DFT results

Experimentally, MoSi2 (I4/mmm) has a volume of 13.42 Å³/atom (diffraction). According to DFT-PBE, α-MoSi2 (I4/mmm, No. 139) has a cell volume per atom of 13.6 Å³ per atom.
According to DFT (LDA), FeCo2Ni3 intermetallic (P2/m, No. 10) has a formation enthalpy of 0.00 eV atom⁻¹.